Simulation summary

PET-OMat-S+D3(BJ) (machine-learned potential) run on NaMg4LaAs4 [P2/m] finished: volume per atom = 23.3 Å^3/atom
SevenNet-0 (machine-learned potential) run on ScBSF4 [F-43m] finished: lowest optical phonon frequency at Γ (imaginary shown as negative) = -113.0 cm-1
HSE06@PBE run on InGaAlSb3 [P1], Cm order with 71% unlike pairs finished: calculated electronic band gap = 0.84 eV
MS2 run on TiMo2Si2C5 [R3m] finished: DOS within ~0.2 eV of EF = 0.432 states/eV per atom
PET-OMAD-S (machine-learned potential) run on HfZr3WC5 [R3m] finished: lowest optical phonon frequency at Γ (imaginary shown as negative) = 87.42 cm-1
r2SCAN meta-GGA run on alpha-Sn [Fd-3m] finished: compression modulus = 44 GPa; vs lab value: bulk modulus 42.5 GPa (semiconducting form)
mBJ run on K2PbGeO4 [C2] (remark: doubtful) finished: hole effective mass (harmonic mean over directions) = 4.553 m_0
PET-OMAD-S (machine-learned potential) run on orthorhombic ZnGeN2 [Pna21] finished: volume per atom = 11.3 Å^3/atom; vs lab value: volume 11.40 Å³/atom (diffraction)
DFT (PBE) run on GaSbSe2Te, sheet (remark: without LO-TO splitting) finished: highest-frequency Γ mode without LO–TO splitting = 210 cm-1
GFN1-xTB (tight binding) run on Al3PAs2 [P3m1] finished: Voigt–Reuss–Hill shear modulus = 31.04 GPa, E_Hill = 80.87 GPa, C11 = 117.9 GPa, C12 = 47.85 GPa, C13 = 39.33 GPa, C33 = 126.0 GPa
DFT (PBE) run on ordered GeS0.125Se0.875 [Pm], -1.5% biaxial strain in the (001) plane finished: calculated electronic band gap = 0.41 eV
GFN1-xTB (tight binding) run on Sn2PbSi5 [Cmm2], -2% biaxial strain in the (001) plane (remark: doubtful: it relaxed to a cell whose proportions differ from the given one's by over 8%) finished: volume per atom = 25.2 Å^3/atom
DFT (PBE) run on Ag5CdSn2 [Pmm2] (remark: doubtful: it includes the strain energy of another functional's geometry) finished: formation enthalpy = 0.01 eV/atom
GW (G₀W₀@PBE) run on ordered In0.5Ga1.5O3 [R3] finished: calculated electronic band gap = 3.70 eV; vs lab value: In0.5Ga1.5O3 (alloy): band gap 4.55 eV (PLD film)
DFT (PBE) run on PrMn3C2 [P6/mmm] (remark: doubtful) finished: DOS within ~0.2 eV of EF = 0.953 states/eV per atom, spin polarisation in the vicinity of the Fermi level = -69.06 %, maximum atom-resolved spin moment = 1.743 μ_B
LAK run on Ba2SbVO6 [P4/mmm], no spin (remark: doubtful: the average over energy may be far from the value at the Fermi level itself, and can even change the other way) finished: DOS within ~0.4 eV of EF = 0.393 states/eV per atom
DFT-LDA run on hexagonal graphite (C), +1% biaxial strain in the (0001) plane (remark: doubtful) finished: lowest optical phonon frequency at Γ (imaginary shown as negative) = -62.93 cm-1
rev-vdW-DF2 run on PtNiSi4 [R-3m], at 2 GPa finished: DOS within ~0.2 eV of EF = 0.316 states/eV per atom
GW (G₀W₀@PBE) run on GeTe [P63mc] finished: calculated lowest direct bandgap = 1.387 eV
rVV10 run on hexagonal Ge2Sb2Te5 finished: calculated electronic band gap = 0.34 eV; vs lab value: optical gap 0.5 eV (hexagonal)
DFT (PBEsol) run on Ga4Al2N3P3 [P3m1], at 9 GPa finished: a-axis lattice constant = 3.413 angstrom, length of lattice vector c = 17.04 angstrom, ρ = 4.518 g/cm³, mean nearest-neighbour distance = 2.054 angstrom, shortest Al–neighbor distance in the first coordination shell = 2.014 angstrom, longest Al bond length in the first coordination shell = 2.291 angstrom
DFT (PBE) run on CoRu2Ni [Cm] finished: total magnetic moment per atom = 0.31 μ_B/atom
DFT (PBEsol) run on cubic CaTiO3 [Pm-3m], at 8 GPa finished: lowest optical phonon frequency at Γ (imaginary shown as negative) = -121.6 cm-1
HSE06@PBE run on ordered InSe0.75S0.25 [P3m1] finished: calculated electronic band gap = 1.00 eV